Calculated properties

| compound | space group | case | method | mean atomic volume [Å³ per atom] | lab value |
|---|---|---|---|---|---|
| monoclinic Cd4Hg2SeTe5 | #8 | at a pressure of 1 GPa | DFT-PBEsol | 32.6 | - |
| monoclinic FeCo2Pt5 | #8 | - | PET-OMat-S (machine-learned potential) | 14.2 | - |
| trigonal Ta2NbSiC4 | #156 | - | DFT-HSE06 | 13.0 | - |
| tetragonal K5AgO2Se | #123 | uniaxial strain ∥ [001]: -2% | r2SCAN+rVV10 | 27.5 | - |
| half-Heusler LiInSi | - | - | DFT-PBEsol | 19.8 | - |
| hexagonal ZrCu2Sn | #194 | - | OFR2 | 16.6 | - |
| BaSrPt2Ge6 | Amm2 | - | DFT-PBEsol | 20.7 | - |
| C16H4Cl4N4 | P-1 | -0.5% biaxial strain in the (010) plane | r2SCAN+D3(BJ)-ATM | 12.6 | unstrained C16H4Cl4N4 (P-1): volume 12.89 Å³/atom (296 K, diffraction) |
| D022 Ni3Al | - | - | DFT-PBEsol | 10.9 | - |
| monoclinic Cu2HgSiSSe3 | #8 | - | DFT-HSE06 | 21.9 | - |
| A15 Ti3Ir | #223 | - | DFT (LDA) | 14.8 | volume 15.71 Å³/atom (diffraction) |
| triclinic C22H8S6 | #2 | at a pressure of 0.5 GPa | r2SCAN+D3(BJ) | 11.5 | C22H8S6 (P-1) at ambient pressure: volume 12.17 Å³/atom (298 K, diffraction) |